Computed values

Compound; Symmetry; Method; V/N [Å³/atom]; experimental value
Sn2OIF; Ccc2; r2SCAN meta-GGA; 22.5; -
GeIrS2; P2_1/c; r²SCANh; 18.0; -
Os3Te2Se4; Pbca; r²SCAN+rVV10; 19.2; -
nickel gallium oxide (Ni2GaO4); Imma; r2SCAN meta-GGA; 9.9; -
Cu3Ge15O26; P1; r2SCAN meta-GGA; 10.4; -
tungsten aluminum boride (W2AlB2); P4/mbm; r²SCAN+rVV10; 10.8; -
mercury aluminum sulfide (HgAl2S4); Fd-3m; HSE06 hybrid DFT; 19.5; HgAl2S4 (I-4): volume = 22.07 Å³/atom (diffraction)
Cd2InAsS2; Cmc2_1; HSE06 hybrid DFT; 26.6; -